DFT results

A neutral cobalt vacancy defect (Vac$_\text{Co}$) in Co1 Ni1 Si4 in P4/mmm, #123 (24-atom cell, from the pure elements) was studied in PBEsol, where its formation enthalpy equals 3.21 eV.

Within PBEsol, a Ga1 Sb1(110) slab (8.6 Å film) is found to have an ionization potential (IP) of 4.53 eV. Experimentally, it has an ionisation energy of 4.76 eV (single crystal, (110) face, photoelectric threshold).

Within revPBE, a neutral bismuth vacancy defect (Vac$_\text{Bi}$) (site 2 of 2) in Bi2 Mg1 O6 Ti1 in R3, #146 (30-atom cell) is found to have a computed maximum bandgap in the neighbourhood of the Fermi energy of 1.886 eV and a computed gap between the highest occupied and lowest unoccupied levels of 0.000 eV.

Within PBE, the (11-20) surface of InGaBi2 in P3m1 (4.7 Å film) is found to have an E$_{vac}$ − E$_{CBM}$ of 3.50 eV.

A neutral tellurium vacancy defect (Vac$_\text{Te}$) (site 3 of 5) in ordered MoS$_{0.75}$Te$_{1.25}$ in Cm, #8 (24-atom cell, from the pure elements) was studied in MACE-MPA-0 (machine-learned potential) (remark: doubtful: it includes the strain energy of another functional's geometry), where its formation enthalpy equals 2.07 eV.

Rhenium-site vanadium in Re1 Ru1 Ti2 in Fm-3m, #225 (1 in 8) was studied in PET-OMat-S (machine-learned potential), where its substitution energy equals 0.80 eV.

F9 Sc2 Y1 in P-3m1, #164 was studied in PBE, where its calculated density equals 2.674 g/cm^3, its mean nearest-neighbor separation equals 2.043 Å, its unit-cell parameter a equals 5.889 Å, its c lattice constant equals 7.233 Å, its mean separation ⟨d⟩ between scandium and its 6 closest neighbors equals 2.035 Å and its mean separation ⟨d⟩ between yttrium and its 6 closest neighbors equals 2.184 Å.

Molybdenum-site rhenium (Re$_\text{Mo}$) in a sheet of Mo1 Te2 (14.3% Re) was studied in LDA, where its work function equals 3.95 eV.

Within PBE, molybdenum-site indium (In$_\text{Mo}$) in Mo1 N2 Ti1 in P6$_{3}$/mmc, #194 (1 in 8) is found to have a density of states within about 0.4 eV of the Fermi energy of 0.536 states/eV per atom.

The (100) surface of ThAgPO in P4/nmm (4.0 Å film) was studied in PBEsol, where its surface energy equals 1.24 J m⁻².

In9 K1 Ni2 in P6/mmm, #191 was studied in PBEsol, where its calculated density equals 7.032 g/cm^3, its mean nearest-neighbor separation equals 2.788 Å, its unit-cell parameter a equals 8.685 Å, its c lattice constant equals 4.301 Å and its mean separation ⟨d⟩ between nickel and its 9 closest neighbors equals 2.737 Å. Experimentally, it has a = 8.791, c = 4.238 Å (293 K, diffraction).

A neutral magnesium-on-cadmium antisite defect (Mg$_\text{Cd}$) in ordered CaMg$_{0.5}$Cd$_{0.5}$NI in Cmm2, #35 (32-atom cell) was studied in HSE06@PBE, where its computed maximum bandgap in the neighbourhood of the Fermi energy equals 1.625 eV and its computed gap between the highest occupied and lowest unoccupied levels equals 1.625 eV.

Within PBEsol, a hcp Re(11-20) slab (9.6 Å film) is found to have a work function of 4.48 eV. As measured, it has a work function of 5.08 eV (single crystal, (11-20) face, clean surface, field emission).

A neutral arsenic-on-zinc antisite defect (As$_\text{Zn}$) in chalcopyrite ZnSiAs$_{2}$ in I-42d, #122 (32-atom cell, from the pure elements) was studied in PBEsol, where its formation enthalpy equals 2.52 eV.

Hf1 N2 W1 in P-6m2, #187 was studied in rev-vdW-DF2 (remark: doubtful: it includes the strain energy of another functional's geometry), where its formation enthalpy equals -1.09 eV/atom.

Ni2Au in C2/m was studied in PBE, where its minimum nearest-neighbour distance equals 2.558 Å.

Within SCAN, N4 Ta3 W1 in P-6m2, #187 is found to have a density of states within about 0.4 eV of the Fermi energy of 0.242 states/eV per atom.

Within HSEsol, rutile GeO$_{2}$ in P4$_{2}$/mnm, #136 is found to have a computed maximum bandgap in the neighbourhood of the Fermi energy of 2.999 eV and a computed gap between the highest occupied and lowest unoccupied levels of 2.999 eV. When GeO2 (P42/mnm) is measured, the band gap is 4.6 eV (rutile).

Within r2SCAN, Ge1 N4 Si1 Sn1 in P2$_{1}$/m, #11 is found to have an effective mass of electrons of 0.29 m_0.

Within optB88-vdW, a neutral selenium-on-molybdenum antisite defect (Se$_\text{Mo}$) in a sheet of Mo1 Se2 (36-atom cell) is found to have an ionization potential (IP) of 5.22 eV.

ordered Mg$_{0.2}$Cd$_{0.8}$Se in R3m, #160 was studied in PBE, where its unit-cell parameter a equals 4.359 Å, its c lattice constant equals 53.29 Å, its calculated density equals 4.937 g/cm^3, its mean nearest-neighbor separation equals 2.657 Å and its minimum nearest-neighbour distance equals 2.594 Å.

Tantalum-site manganese (Mn$_\text{Ta}$) in C2 Ta1 Zr1 in P4/mmm, #123 (1 in 8) was studied in PBE, where its density of states within about 0.4 eV of the Fermi energy equals 0.303 states/eV per atom, its spin polarization near the Fermi level equals 10.07 %, its net spin magnetisation per cell equals 2.77 Bohr magnetons and its largest single-site spin moment (m$_{max}$) equals 3.017 Bohr magnetons.

Within PBE, an alpha-LiGaO$_{2}$(11-20) slab in R-3m, #166 (7.2 Å film) is found to have an E$_{vac}$ − E$_{CBM}$ of 3.19 eV.

an O1 Pa1 S1(110) slab in F-43m, #216 (10.5 Å film) was studied in PBEsol (remark: doubtful: the cells may differ in a second way, such as a distortion that only some of them made, so their differences needn't come from the stated change), where its work function equals 3.53 eV.